Computed values

PBE0@PBE predicts that rock-salt BaSe (Fm-3m) (-1.5% biaxial strain in the (001) plane) has a calculated E_gap of 3.35 eV. Measurements on unstrained BaSe (NaCl structure, Fm-3m) find a band gap of 3.42 eV (2 K, indirect, X-Gamma).

DFT-PBE gives wurtzite beryllium oxide (P63mc) (remark: without LO-TO splitting) a highest Γ-point phonon frequency of 859 cm⁻¹. As measured, it has a highest zone-centre phonon of 1097 cm⁻¹ (bromellite, Raman).

PET-OMat-S+D3(BJ) (machine-learned potential) gives NiSi3P4 (I-42m) an atomic volume of 17.0 A^3/atom. Measurements on NiSi3P4 (I-42m) find a volume of 17.22 Å³/atom (diffraction).

CHGNet 0.3.0 (machine-learned potential) predicts that AlB2-type scandium diboride (-0.8% biaxial strain in the (10-10) plane) has a lowest ω_opt(Γ) (< 0 if imaginary) of 282.9 cm⁻¹.

PET-OMAD-S (machine-learned potential) gives ordered Ga0.5Al0.5Sb (I-42d) a Hill-averaged shear modulus GH of 28.10 GPa, a Young's modulus (Voigt–Reuss–Hill average) of 70.60 GPa, a C11 of 73.40 GPa, a C12 of 35.68 GPa, a C13 of 35.63 GPa and a C33 of 73.56 GPa.

DFT-PBEsol predicts that Cd2HgSeTe2 (I-4m2) has a lowest ω_opt(Γ) (< 0 if imaginary) of 24.64 cm⁻¹.

PET-OMAD-S (machine-learned potential) gives Hf2ZrB6 (R-3m) an atomic volume of 9.9 A^3/atom.

PET-OMAD-S (machine-learned potential) predicts that calcium metatantalate (P-31m) has a bulk modulus of 109 GPa.

PET-OMAD-S (machine-learned potential) gives ScPt (R-3m) an atomic volume of 17.3 A^3/atom. Measurements on ScPt (Pm-3m) find a volume of 17.48 Å³/atom (diffraction).

PET-OMAD-S (machine-learned potential) predicts that Na4H3Cl (Pm-3m) has a Hill-averaged shear modulus GH of 16.45 GPa, a Young's modulus (Voigt–Reuss–Hill average) of 40.04 GPa, a Γ-point frequency of the computational cell's topmost phonon branch of 648.3 cm⁻¹, an energy relative to the composition-weighted average of NaCl and NaH in their Fm-3m forms of 62.98 meV per atom, a ν (Hill average) of 0.217 and a longitudinal acoustic velocity (polycrystalline average) of 5.403 km s⁻¹.

DFT-PBE gives body-centered cubic tantalum (+3% biaxial strain in the (001) plane) a basal-plane ρλ of 4.743 10⁻¹⁶ Ω m², a product of resistivity and electron mean free path along the c direction of 3.956 10⁻¹⁶ Ω m² and an average in-plane stress (tensile positive) of 5.649 GPa.

SCAN predicts that HfSc3N4 (Pm-3m) (remark: doubtful: it includes the strain energy of another functional's geometry) has an energy relative to the composition-weighted average of HfN and ScN in their Fm-3m forms of -67.67 meV per atom.